Computed values

crystal; symmetry; observed; functional; remark; result
Tl2S; R3; band gap = 1.12 eV (anti-CdI2-type superstructure, optical absorption); OFR2; -; calculated least direct gap 1.12 eV
Tl2TeI6; #14; optical gap = 1.47 eV (optical); HSE06+D3; -; calculated band gap 2.03 eV
stannite-type copper cobalt tin sulphide; -; -; r2SCAN+D4; in its own antiferromagnetic order; net magnetic moment 0.00 μB per atom
siderite (iron(II) carbonate); -; bulk modulus = 117 GPa; PBEsol, Reuss's bound at 300 K, on the crystal relaxed again in that; -; bulk modulus 110 GPa
spinel mercury chromium selenide; -; band gap = 0.8 eV (295 K, optical absorption edge); PBE0; -; calculated least direct gap 1.27 eV
spinel CdIn2O4; Fd-3m; volume = 13.75 Å³/atom (diffraction); BEEF-vdW; -; volume 14.6 Å³ per atom
Cd4P2I3; #61; -; vdW-DF-cx; -; calculated least direct gap 1.55 eV
B2 ZrRu; Pm-3m; -; HSE06+D3; -; net magnetic moment 0.00 μB per atom
HgCdSBr; #65; -; PBE+D3; -; "lattice constant a 9.535 Å; lattice constant b 16.528 Å; lattice constant c 5.479 Å"
cubic double perovskite barium magnesium tungstate; -; -; r²SCAN; -; electronic permittivity 4.19
monoclinic chromic chloride; -; CrCl3 (rhombohedral low-temperature phase, R-3): saturation moment per atom = 0.75 μB (in a saturating field, 2 K, magnetization); MS2; -; net magnetic moment 0.75 μB per atom
tellurantimony (diantimony tritelluride); -; formation enthalpy = -56.5 kJ/mol (rhombohedral, 298 K); SCAN; -; formation energy -0.10 eV per atom
dolerophanite (copper(II) oxysulfate); -; volume = 11.94 Å³/atom (diffraction); revTPSS; -; volume 12.2 Å³ per atom
monoclinic hafnium(IV) oxide; #14; a = 5.117, b = 5.175, c = 5.291 Å (on the paper's own axes); PBE0; -; "lattice constant a 5.127 Å; lattice constant b 5.175 Å; lattice constant c 5.301 Å; cell angle β 99.55 degrees"
rock-salt CaSe; Fm-3m; -; PBE+D3; -; volume 25.3 Å³ per atom
hcp elemental thallium; -; a = 3.456, c = 5.531 Å (alpha, hcp, 293 K); RPBE; -; "lattice constant a 3.683 Å; lattice constant c 5.734 Å"